Computed values

Calculations on MgPb2S2Se [I4/mmm, No. 139] with PET-OMAD-S (machine-learned potential) (remark: without LO-TO splitting) yield a highest optical phonon frequency at Γ of 264 cm-1.
Calculations on CuAu-ordered InGaSb2 with PBEsol (remark: without LO-TO splitting) yield a highest optical phonon frequency at Γ of 202 cm-1.
Calculations on Au3AgZn4 [R-3m, No. 166] ([0001]–[11-20] shear strain: +3.38%) with r2SCAN (remark: without LO-TO splitting) yield a highest optical phonon frequency at Γ of 160 cm-1.
With r2SCAN, we obtain for cubic InP [F-43m, No. 216] (remark: without LO-TO splitting) a highest optical phonon frequency at Γ of 296 cm-1. Experiment gives InP (F-43m) a highest zone-centre phonon of 302 cm⁻¹ (zinc blende, confocal micro-Raman).
Calculations on LaPdAu2 [R3m, No. 160] with HSE06 (remark: without LO-TO splitting) yield a highest optical phonon frequency at Γ of 155 cm-1.
Calculations on Cu2CdGeSe3Te [Cm, No. 8] with r2SCAN (remark: without LO-TO splitting) yield a highest optical phonon frequency at Γ of 254 cm-1.
Calculations on Mg2YSi2 [P4/mmm, No. 123] ((001) biaxial strain, ε = -0.8%) with PET-OMAD-S (machine-learned potential) (remark: without LO-TO splitting) yield a highest optical phonon frequency at Γ of 483 cm-1.
With PBEsol, we obtain for Ti5InAl4 [P4/mmm, No. 123] (remark: without LO-TO splitting) a highest optical phonon frequency at Γ of 321 cm-1.
With PBEsol, we obtain for Ni3Sn4 [C2/m, No. 12] ([010]–[100] shear strain: +3.6%) (remark: without LO-TO splitting) a highest optical phonon frequency at Γ of 246 cm-1.
With PBEsol, we obtain for Sn2Ge4SiC [Fmm2, No. 42] (remark: without LO-TO splitting) a highest optical phonon frequency at Γ of 548 cm-1.
With PBEsol, we obtain for PtCu4 [I4/m, No. 87] (remark: without LO-TO splitting) a highest optical phonon frequency at Γ of 229 cm-1.
With HSE06, we obtain for Ta4MoC4 [I4/m] (remark: without LO-TO splitting) a highest optical phonon frequency at Γ of 753 cm-1.
With PET-OMAD-S (machine-learned potential), we obtain for RbSbO2 [C2/c, No. 15] (remark: without LO-TO splitting) a highest optical phonon frequency at Γ of 584 cm-1.
Calculations on Pd3O8 [R-3, No. 148] with PBEsol (remark: without LO-TO splitting) yield a highest optical phonon frequency at Γ of 888 cm-1.
With MACE-MPA-0 (machine-learned potential), we obtain for SrGeAs2O8 [C2/m, No. 12] (remark: without LO-TO splitting) a highest optical phonon frequency at Γ of 886 cm-1.
Calculations on B2 CoGa [Pm-3m, No. 221] (uniaxially strained by +2% along [001], zero transverse strain) with r2SCAN (remark: without LO-TO splitting) yield a highest optical phonon frequency at Γ of 236 cm-1.